First-principles data

N4 Sc1 Ti2 Zr2 (#12) by r²SCAN => shear modulus 150 GPa, Young's modulus E 365 GPa
sulvanite-type Cu$_{3}$TaTe$_{4}$ by HSE => calculated energy gap 1.7 eV
Zr4Mn3Fe3CoRu (P3m1) by r²SCAN => shear modulus 71 GPa, Young's modulus E 173 GPa
Be1 Ge20 N40 Si10(010) surface (#6) by r²SCAN => surface formation energy 1.9 J m⁻²
Mg5 Se1 Te4 (#160) by DD-r²SCANH with spin-orbit coupling => calculated energy gap 1.8 eV
Ge2 Tc4 Zr1 (#166) by r²SCAN => shear modulus 34 GPa, Young's modulus E 95 GPa
Ag1 F2 Na1 (#166) by r²SCAN+rVV10 => ρ 5.38 g/cm³, E$_{hull}$ (compound itself excluded from the hull) 10 meV atom⁻¹, cohesive energy of the solid 3.58 eV per atom
Te5 Th4 (#87) by r²SCAN => cell volume per atom 34 Å³/atom
Cr20 K1 S32 (#12) by r²SCAN => cell volume per atom 21 Å³/atom
O4 Pa1 Y1 (#166) by HSE => calculated smallest valence-to-conduction band separation at the same k-point 4.95 eV
Mg11Cd6Zn12GeSe30 (P1) by HSEsol => calculated energy gap including spin-orbit interaction 1.32 eV, ρ 4.63 g/cm³, E$_{hull}$ (compound itself excluded from the hull) 40 meV atom⁻¹
N6 Nb1 Sr3 Zr2 (#12) by r²SCAN+rVV10 => ρ 6.17 g/cm³, E$_{hull}$ (compound itself excluded from the hull) 52 meV atom⁻¹, cohesive energy of the solid 5.95 eV per atom, DOS at E$_{F}$ 0.16 per eV per atom
tetragonal GeS$_{2}$(110) surface (#122) by r²SCAN+rVV10 => IP 6.2 eV
CsZr3N4 (R-3m) by r²SCAN+rVV10 => K$_{0}$ 155 GPa
Al2 Li1 Rh1(111) surface (#67) by r²SCAN => surface formation energy 1.2 J m⁻²
ZrAl8C7 (R-3m), (0001) surface by r²SCAN+rVV10 => surface formation energy 1.4 J m⁻²
PtSi23O48 (Cmmm) by r²SCAN0 => calculated energy gap 6.4 eV
PaCo2Sn (Fm-3m) by r²SCAN => shear modulus 67 GPa, Young's modulus E 173 GPa
Co1 Ni2 Pt1 Si8(110) surface (#123), no spin by r²SCAN => surface formation energy 1.4 J m⁻²
Ge1 O4 Ru1 (#65) by r²SCAN => shear modulus 132 GPa, Young's modulus E 339 GPa
Mn3Rh2AuHg2 (Pmm2) by r²SCAN => max. atomic moment 4.00 Bohr magnetons, saturation magnetization 0.00 T, magnitude of the spin polarization at the Fermi level 0.00 %, ferromagnetic stabilization energy relative to the lowest competing magnetic order -22 meV per magnetic atom
B6 Ca1 (#221) by r²SCAN => cell volume per atom 10 Å³/atom [experiment: volume 10.21 Å³/atom (diffraction)]
Be2 Ca2 Si3 Sr1 Zn1(312) surface (#63) by DFT-LDA => work function 3.7 eV
Be17 Mg2(10$\bar{1}$1) surface (#166) by r²SCAN (remark: on the Be side of (10−11), next to Be) => energy barrier for H$_{2}$ dissociation from the molecularly adsorbed state (r²SCAN) 0.26 eV, DFT-r2SCAN transition-state energy for bond cleavage in H$_{2}$ 0.00 eV, r2SCAN dissociative adsorption energy of H$_{2}$ (adjacent fragments) -1.31 eV